Simulation summary

Task: estimate the HSE06 result for cerium replacing lanthanum (Ce_La) in orthorhombic Mg2LaNbN4 [Pmn21] (site fraction 1/4) (remark: doubtful).
Answer: theoretical maximum gap around the Fermi energy 1.959 eV

Q: What does HSE06 give for Mo substituting for Sn in SrSnO3 [Imma] (1 in 8)?
A: The theoretical maximum gap around the Fermi energy is 2.257 eV, the theoretical occupied-unoccupied gap is 1.580 eV and the total magnetization of the cell is 2 Bohr magnetons.
Experimentally, undoped SrSnO3 (Pnma) has a band gap of 4.16 eV.

Task: estimate the DD-r²SCANH result for calcium replacing scandium (Ca_Sc) in scandium aluminate perovskite (site fraction 1/8) (remark: doubtful: the moment doesn't fit the electron count, so bands are partly filled on this k-mesh).
Answer: theoretical maximum gap around the Fermi energy 6.484 eV, theoretical occupied-unoccupied gap 0.000 eV, total magnetization of the cell 0.750 Bohr magnetons and largest on-site spin moment 0.123 Bohr magnetons

Task: estimate the HSE06 result for germanium replacing gallium (Ge_Ga) (site 1 of 2) in orthorhombic BaGa4O7 [Pmn21] (Ge doping level: 12.5%).
Answer: theoretical maximum gap around the Fermi energy 3.820 eV and theoretical occupied-unoccupied gap 0.000 eV

Q: What does r²SCAN+D3(BJ) give for tetragonal Al4CN2O [I-42m]?
A: The theoretical maximum gap around the Fermi energy is 2.478 eV and the theoretical occupied-unoccupied gap is 2.478 eV.

Task: estimate the r²SCAN result for neutral lithium at an interstitial site (Li_i) in trigonal Cd4HgZnS6 [P3m1] (36-site supercell).
Answer: theoretical maximum gap around the Fermi energy 1.137 eV and theoretical occupied-unoccupied gap 0.000 eV

Q: What does HISS give for 15R-zinc(II) sulfide [R3m]?
A: The theoretical maximum gap around the Fermi energy is 4.012 eV and the theoretical occupied-unoccupied gap is 4.012 eV.
When ZnS (β, F-43m) is measured, the band gap is 3.6 eV (0 K).

Task: estimate the DD-RSH-CAM result for MgPb2S2Se [I4/mmm].
Answer: theoretical maximum gap around the Fermi energy 1.567 eV and theoretical occupied-unoccupied gap 1.567 eV

Task: estimate the rev-vdW-DF2 result for monoclinic Mg2Pb3S5 [C2/m].
Answer: theoretical maximum gap around the Fermi energy 0.295 eV and theoretical occupied-unoccupied gap 0.295 eV

Q: What does DD-r²SCANH give for rhombohedral La2MnNiO6 [R-3]?
A: The theoretical maximum gap around the Fermi energy is 2.483 eV, the theoretical occupied-unoccupied gap is 2.483 eV and the largest on-site spin moment is 2.832 Bohr magnetons.
Measurements on La2MnNiO6 (P21/c) find a band gap of 1.4 eV. Measurements on La2MnNiO6 (double perovskite) find an ordered moment of 3 μB (ceramic, for Mn, neutron diffraction).

Task: estimate the r²SCANh result for a neutral Zn vacancy in SnZnSeTe [Cm] (36-atom cell).
Answer: theoretical maximum gap around the Fermi energy 1.127 eV and theoretical occupied-unoccupied gap 1.127 eV

Task: estimate the r²SCAN+rVV10 result for antimony replacing lithium (Sb_Li) in antifluorite lithia (site fraction 1/16).
Answer: theoretical maximum gap around the Fermi energy 1.652 eV and theoretical occupied-unoccupied gap 1.652 eV
Measurements on undoped Li2O (Fm-3m) find an optical gap of 6.6 eV (optical absorption).

Q: What does HSE06 give for a neutral missing sulfur atom (v_S) in a sheet of In2S2Se (35-site supercell)?
A: The theoretical maximum gap around the Fermi energy is 1.393 eV and the theoretical occupied-unoccupied gap is 0.000 eV.

Q: What does r²SCAN+D3(BJ) give for triclinic S4O15I2 [P1]?
A: The theoretical maximum gap around the Fermi energy is 2.744 eV and the theoretical occupied-unoccupied gap is 2.744 eV.

Q: What does HSE06 give for a neutral aluminum self-interstitial (Al_i) in monoclinic In4AlP4Sb [Cm] (30-site supercell)?
A: The theoretical maximum gap around the Fermi energy is 0.346 eV and the theoretical occupied-unoccupied gap is 0.000 eV.

Q: What does HSE06 give for antimony replacing zinc (Sb_Zn) (site 4 of 5) in trigonal CdZn5Te6 [P3m1] (site fraction 1/15)?
A: The theoretical maximum gap around the Fermi energy is 1.002 eV, the theoretical occupied-unoccupied gap is 0.103 eV, the total magnetization of the cell is 1 Bohr magnetons and the largest on-site spin moment is 0.417 Bohr magnetons.

Q: What does DD-r²SCANH give for a neutral missing rubidium atom (v_Rb) in tetragonal RbKCa2Sb2 [P4mm] (24-site supercell)?
A: The theoretical maximum gap around the Fermi energy is 1.866 eV, the theoretical occupied-unoccupied gap is 0.453 eV, the total magnetization of the cell is 1 Bohr magnetons and the largest on-site spin moment is 0.383 Bohr magnetons.

Q: What does r²SCAN+rVV10 give for Ti substituting for Sn in MgTl2SnS4 [I-42m] (1 in 4)?
A: The theoretical maximum gap around the Fermi energy is 1.291 eV and the theoretical occupied-unoccupied gap is 1.291 eV.

Task: estimate the HSE06 result for barium replacing calcium (Ba_Ca) in cubic CaF2 (calcium fluoride) [Fm-3m] (Ba doping level: 12.5%).
Answer: theoretical maximum gap around the Fermi energy 9.015 eV and theoretical occupied-unoccupied gap 9.015 eV
As measured, undoped CaF2 (fluorite, Fm-3m) has a band gap of 12.0 eV.

Q: What does HSE06 give for tin replacing phosphorus (Sn_P) (site 1 of 2) in hexagonal CaP (calcium monophosphide) [P-62m] (site fraction 1/18)?
A: The theoretical maximum gap around the Fermi energy is 0.503 eV.

Q: What does PBE0 give for pseudobrookite-type magnesium dititanate?
A: The theoretical maximum gap around the Fermi energy is 5.235 eV and the theoretical occupied-unoccupied gap is 5.235 eV.
In the lab, MgTi2O5 (Cmcm) shows a band gap of 3.4 eV (pseudobrookite).

Q: What does HSE06 give for a neutral Tl interstitial in HgTl2F2 [I4/mmm] (25-atom cell)?
A: The theoretical maximum gap around the Fermi energy is 1.142 eV and the theoretical occupied-unoccupied gap is 0.000 eV.

Task: estimate the M06-SX result for a neutral missing selenium atom (v_Se) (site 3 of 6) in triclinic RaGa2SiSe6 [P1] (30-site supercell).
Answer: theoretical maximum gap around the Fermi energy 3.178 eV and theoretical occupied-unoccupied gap 3.178 eV

Task: estimate the EV93 result for neutral hydrogen at an interstitial site (H_i) in trigonal Ga5AlP3As3 [P3m1] (36-site supercell).
Answer: theoretical maximum gap around the Fermi energy 1.175 eV and theoretical occupied-unoccupied gap 0.000 eV

Task: estimate the HSE06 result for gallium replacing germanium (Ga_Ge) in tetragonal Zr2TiGeO8 [I-4] (site fraction 1/4) (remark: doubtful: a hybrid seldom loses a moment, so this one has probably kept a false state from its start).
Answer: theoretical maximum gap around the Fermi energy 4.735 eV, theoretical occupied-unoccupied gap 0.000 eV, total magnetization of the cell 0.000 Bohr magnetons and largest on-site spin moment 0.000 Bohr magnetons

Q: What does HSE12 give for tetragonal In2S2Te [I41md]?
A: The theoretical maximum gap around the Fermi energy is 2.774 eV and the theoretical occupied-unoccupied gap is 2.774 eV.

Task: estimate the r²SCAN result for neutral manganese on the scandium site (Mn_Sc) in orthorhombic Sc2MnTeO8 [Cmmm] (24-site supercell).
Answer: theoretical maximum gap around the Fermi energy 0.401 eV and theoretical occupied-unoccupied gap 0.401 eV

Task: estimate the LDA result for W3Mo2S7Se3 [Cm].
Answer: theoretical maximum gap around the Fermi energy 0.888 eV and theoretical occupied-unoccupied gap 0.888 eV

Q: What does HSE06+D3(BJ) give for trigonal Sn2GeSSe5 [P3m1]?
A: The theoretical maximum gap around the Fermi energy is 0.663 eV and the theoretical occupied-unoccupied gap is 0.663 eV.

Q: What does HSE06 give for a neutral missing tellurium atom (v_Te) (site 1 of 2) in a sheet of Ta2Te2Se (30-site supercell)?
A: The theoretical maximum gap around the Fermi energy is 0.228 eV and the theoretical occupied-unoccupied gap is 0.228 eV.

Q: What does DD-RSH-CAM give for chromium replacing manganese (Cr_Mn) in tetragonal Na2MnSnSe4 [I-4] (site fraction 1/4)?
A: The theoretical maximum gap around the Fermi energy is 2.699 eV, the theoretical occupied-unoccupied gap is 2.699 eV, the total magnetization of the cell is 1 Bohr magnetons and the largest on-site spin moment is 4.630 Bohr magnetons.

Q: What does DD-r²SCANH give for zircon-type ScVO4 [I41/amd]?
A: The theoretical maximum gap around the Fermi energy is 4.892 eV and the theoretical occupied-unoccupied gap is 4.892 eV.
In experiments on it, the optical gap is 3.49 eV (77 K, lowest band of the luminescence excitation spectrum).